{"compound": "rhombohedral Ba₃UAgS₆ (barium uranium silver sulfide)", "space_group": "#167", "system": "Ta incorporated on the U sublattice (TaU), sublattice concentration 1/4", "method": "DSH", "remark": "doubtful: the k-points may have missed a band edge, or a crossing of bands", "theoretical widest gap near the Fermi level [eV]": 2.921, "theoretical gap between filled and empty levels [eV]": 2.921}
{"compound": "Ce2SeF4", "space_group": "R-3m", "method": "HSE", "theoretical widest gap near the Fermi level [eV]": 1.859, "theoretical gap between filled and empty levels [eV]": 0.000, "largest spin moment on one atom [μB]": 0.927}
{"compound": "orthorhombic NO₃Br (bromine nitrate)", "space_group": "#19", "method": "r²SCAN+D3(BJ)", "theoretical widest gap near the Fermi level [eV]": 2.452, "theoretical gap between filled and empty levels [eV]": 2.452}
{"compound": "triclinic BeSe₈ (beryllium selenide)", "space_group": "#1", "system": "intermediate pair", "method": "HSE12s", "theoretical widest gap near the Fermi level [eV]": 0.910, "theoretical gap between filled and empty levels [eV]": 0.910}
{"compound": "LiNbO3-type zinc metastannate", "system": "Re incorporated on the Zn sublattice (ReZn), sublattice concentration 1/8", "method": "HSE", "theoretical widest gap near the Fermi level [eV]": 1.499, "theoretical gap between filled and empty levels [eV]": 1.057, "net spin moment of the cell [μB]": 3, "observed": "undoped ZnSnO3 (R3c): band gap 3.4 eV"}
{"compound": "HgZn6Te7", "space_group": "P1", "method": "GGA-PBEsol", "theoretical widest gap near the Fermi level [eV]": 0.827, "theoretical gap between filled and empty levels [eV]": 0.827}
{"compound": "trigonal ZrSn₂O₆ (zirconium tin oxide)", "space_group": "#162", "system": "neutral vacant Sn site (VSn), supercell of 27 atoms", "method": "r²SCAN", "theoretical widest gap near the Fermi level [eV]": 2.925, "theoretical gap between filled and empty levels [eV]": 0.000}
{"compound": "tetragonal EuMg₂H₆ (europium magnesium hydride)", "space_group": "#123", "system": "Co incorporated on the Mg sublattice (CoMg), sublattice concentration 1/8", "method": "HISS", "theoretical widest gap near the Fermi level [eV]": 1.562, "theoretical gap between filled and empty levels [eV]": 1.562, "net spin moment of the cell [μB]": 29, "largest spin moment on one atom [μB]": 6.839}
{"compound": "trigonal NiLaO₆At", "space_group": "#149", "system": "neutral La interstitial (Laᵢ), supercell of 27 atoms", "method": "HSE", "theoretical widest gap near the Fermi level [eV]": 1.424, "theoretical gap between filled and empty levels [eV]": 1.424, "net spin moment of the cell [μB]": 3, "largest spin moment on one atom [μB]": 0.900}
{"compound": "Li3SbS4", "space_group": "I-42m", "system": "Sn substituting for Sb, 1 in 8", "method": "HSE", "theoretical widest gap near the Fermi level [eV]": 3.146, "theoretical gap between filled and empty levels [eV]": 0.000}
{"compound": "rhombohedral K₂RbSbBr₆", "space_group": "#146", "method": "HSE", "theoretical widest gap near the Fermi level [eV]": 3.917, "theoretical gap between filled and empty levels [eV]": 3.917}
{"compound": "monoclinic Zn₂Cd₂Se₃Te", "space_group": "#5", "system": "Hg incorporated on the Zn sublattice (HgZn), sublattice concentration 1/8", "method": "rev-vdW-DF2", "theoretical widest gap near the Fermi level [eV]": 0.534, "theoretical gap between filled and empty levels [eV]": 0.534}
{"compound": "stibnite antimony trisulfide", "space_group": "#62", "system": "In incorporated on the Sb sublattice (InSb) (5-fold site), sublattice concentration 1/16", "method": "HSE06+D3(BJ)", "theoretical widest gap near the Fermi level [eV]": 1.711, "theoretical gap between filled and empty levels [eV]": 1.711, "observed": "undoped Sb2S3 (orthorhombic, Pnma): band gap 1.7 eV (300 K)"}
{"compound": "ferroelectric lithium tantalate", "system": "Bi incorporated on the Li sublattice (BiLi), 25% Bi doping", "method": "HSE", "theoretical widest gap near the Fermi level [eV]": 3.684, "theoretical gap between filled and empty levels [eV]": 0.000, "observed": "undoped LiTaO3 (R3c): band gap 4.71 eV (UV absorption edge)"}
{"compound": "K3TaSeTe3", "space_group": "R3m", "system": "Ti substituting for Ta, 1 in 4", "method": "HSE", "theoretical widest gap near the Fermi level [eV]": 1.994, "theoretical gap between filled and empty levels [eV]": 0.000}
{"compound": "monoclinic CdK₂AsH", "space_group": "#11", "system": "neutral O interstitial (Oᵢ), supercell of 30 atoms", "method": "r²SCAN+D3(BJ)", "theoretical widest gap near the Fermi level [eV]": 1.430, "theoretical gap between filled and empty levels [eV]": 1.430}
{"compound": "trigonal ordered AlP₀.₂₅As₀.₇₅", "space_group": "#156", "method": "r²SCAN0", "theoretical widest gap near the Fermi level [eV]": 3.268, "theoretical gap between filled and empty levels [eV]": 3.268}
{"compound": "AsP", "system": "Sb incorporated on the As sublattice (SbAs) in a sheet, sublattice concentration 1/16", "method": "HSE", "theoretical widest gap near the Fermi level [eV]": 2.418, "theoretical gap between filled and empty levels [eV]": 2.418}
{"compound": "hexagonal In₂AlN₃ (indium aluminum nitride)", "space_group": "#186", "system": "Ga incorporated on the Al sublattice (GaAl), sublattice concentration 1/8", "method": "DSH", "theoretical widest gap near the Fermi level [eV]": 1.768, "theoretical gap between filled and empty levels [eV]": 1.768}
{"compound": "monoclinic BaTiS₄ (barium titanium sulfide)", "space_group": "#15", "method": "HSE", "theoretical widest gap near the Fermi level [eV]": 2.313, "theoretical gap between filled and empty levels [eV]": 2.313}
{"compound": "monoclinic SnGeSb₄Te₈", "space_group": "#6", "system": "neutral vacant Sb site (VSb) (site 2 of 4), supercell of 28 atoms", "method": "MVS", "theoretical widest gap near the Fermi level [eV]": 0.349, "theoretical gap between filled and empty levels [eV]": 0.000}
{"compound": "monoclinic Ga₂Sc₂GeO₈", "space_group": "#12", "system": "neutral Sc interstitial (Scᵢ), supercell of 26 atoms", "method": "SCAN+rVV10", "theoretical widest gap near the Fermi level [eV]": 1.580, "theoretical gap between filled and empty levels [eV]": 0.383}
{"compound": "K2TlAsCl6", "space_group": "R3", "system": "Rb substituting for K (site 1 of 2), 1 in 6", "method": "DD-RSH-CAM", "theoretical widest gap near the Fermi level [eV]": 3.678, "theoretical gap between filled and empty levels [eV]": 3.678}
{"compound": "monoclinic CaO₂ (calcium peroxide)", "space_group": "#15", "system": "Na incorporated on the Ca sublattice (NaCa), sublattice concentration 1/18", "method": "r²SCANh", "theoretical widest gap near the Fermi level [eV]": 4.233, "theoretical gap between filled and empty levels [eV]": 0.287, "net spin moment of the cell [μB]": 1, "largest spin moment on one atom [μB]": 0.127}